DFT results

formula	symmetry	case	functional	remark	result	observed
Cu2Ag	I4/mmm	-	EAM (force field)	doubtful: it relaxed to a cell whose proportions differ from the given one's by over 8%	E − E(P63/mmc) -184.4 meV atom⁻¹	-
InTe2	P-3m1	biaxial ε_∥ = -1%, (10-10) plane	r²SCAN+SOC	-	average DOS within approximately ±0.2 eV of the Fermi level 0.527 states/eV per atom; mean Fermi speed 7.189 10⁵ m/s	-
AlBi2TiO6	R3	-	MACE-MPA-0 (machine-learned potential)	-	average volume per atom 12.1 Å³/atom	-
CS2	P42/mnm	under 1.5 GPa pressure	HSE06+D3	-	length of lattice vector a 5.018 Å; c 5.820 Å; ρ 1.725 g/cm^3; average distance from each atom to its closest neighbor 1.538 Å; shortest center-to-vertex distance in the C coordination polyhedron 1.538 Å; longest C bond length in the first coordination shell 1.538 Å	CS2 (Cmce) at ambient pressure: density = 1.554 g/cm³
ReSrF6	R-3m	at the lattice parameters of BaReF6	AM05	-	magnetization M 0.38 μB/atom	-
Al4CO4	Cmc21	+4.5% shear strain between [010] and [100]	r²SCAN	doubtful	orientationally averaged effective hole mass (harmonic average) 5.250 m_e	-
B6As5Sb	Cm	biaxial ε_∥ = -2%, (001) plane	GFN1-xTB (tight binding)	-	average volume per atom 13.2 Å³/atom	-
hexagonal La2O3	-	biaxial ε_∥ = +2%, (11-20) plane	LDA	-	average volume per atom 16.1 Å³/atom	unstrained La2O3 (Ia-3): volume = 18.62 Å³/atom (diffraction)
CuTiZr	Cmmm	-	HSE	-	average DOS within approximately ±0.2 eV of the Fermi level 0.366 states/eV per atom; arithmetic mean of the Voigt and Reuss shear moduli 56.67 GPa; Hill Young's modulus E_H 146.3 GPa; Poisson's ratio (Hill) 0.291; polycrystalline longitudinal elastic wave velocity v_l 5.469 km s⁻¹; isotropic aggregate V_S 2.971 km s⁻¹	-
MnSc2GeO6	R3	-	r²SCAN	-	ρ 4.701 g/cm^3; average distance from each atom to its closest neighbor 1.964 Å; length of lattice vector a 5.231 Å; c 14.02 Å; mean distance between the germanium site and the 6 closest atoms 1.926 Å	-
NbMn2MgO6	P1	-	GGA-PBEsol	-	orientationally averaged effective hole mass (harmonic average) 3.045 m_e; arithmetic mean of the Voigt and Reuss shear moduli 62.81 GPa; Hill Young's modulus E_H 165.1 GPa; max. atomic spin moment m_s 3.879 μ_B; Poisson's ratio (Hill) 0.314; polycrystalline longitudinal elastic wave velocity v_l 6.786 km s⁻¹	-
CCl3F3Si	C2/m	-	HSE06+D3	-	electron effective mass m* 1.32 m_e	-
Ni3Ir3Mo4	P3m1	-	MACE-MPA-0 (machine-learned potential)	-	E_f 0.08 eV atom⁻¹	-
ZrPd3	Pm-3m	on the lattice of YPd3	PET-OMAD-S (machine-learned potential)	-	arithmetic mean of the Voigt and Reuss shear moduli 67.35 GPa; Hill Young's modulus E_H 172.3 GPa; elastic tensor component C11 206.8 GPa; elastic tensor component C12 92.00 GPa; elastic tensor component C44 74.96 GPa; Poisson's ratio (Hill) 0.280	-
NaN3	R-3m	-	rSCAN	-	electron effective mass m* 1.51 m_e	-
ZrHf3O8	I-42m	(001) biaxial strain, ε_∥ = +2%, ε_⊥ = 0	LAK	doubtful	orientationally averaged effective hole mass (harmonic average) 1.465 m_e	-
Ba2HfZrF12	C222	+1% biaxial strain in the (100) plane	HSE	-	length of lattice vector a 7.595 Å; b lattice parameter 11.48 Å; c 5.591 Å; ρ 5.261 g/cm^3; average distance from each atom to its closest neighbor 2.153 Å; shortest center-to-vertex distance in the Zr coordination polyhedron 2.040 Å	-
wurtzite MgTe	-	sheared by +5.4% between the [1-100] and [11-20] axes	HSE03	-	computed E_gap 2.99 eV	unstrained MgTe (β, wurtzite, P63mc): band gap = 3.49 eV (direct)
TiZrGe2Se2	P4mm	at the lattice parameters of ZrTiSi2Se2	r²SCAN	-	elastic tensor component C44 84.10 GPa; Poisson's ratio (Hill) 0.244; polycrystalline longitudinal elastic wave velocity v_l 5.444 km s⁻¹; isotropic aggregate V_S 3.166 km s⁻¹; Debye temperature derived from elastic moduli 402.5 K	-
HfCrF6	I4/mmm	under 6 GPa pressure	CAM-B3LYP	doubtful	computed E_gap 6.42 eV	-
Zn2Fe3Ho	P6/mmm	-	PET-OMat-S (machine-learned potential)	-	arithmetic mean of the Voigt and Reuss shear moduli 52.83 GPa; Hill Young's modulus E_H 133.1 GPa; elastic tensor component C11 153.8 GPa; elastic tensor component C12 59.49 GPa; elastic tensor component C13 54.84 GPa; elastic tensor component C33 187.9 GPa	-
Be2Ge2PSbAs2	C2	-	r²SCAN	-	length of lattice vector a 12.21 Å; b lattice parameter 5.478 Å; c 5.470 Å; ρ 4.724 g/cm^3; average distance from each atom to its closest neighbor 2.272 Å	-
HfTlAg3S4	P-43m	-	BEEF-vdW	-	average volume per atom 29.0 Å³/atom	-
V2NbSb	Ama2	-	PET-MAD-S 1.6 (machine-learned potential)	-	average volume per atom 16.1 Å³/atom	-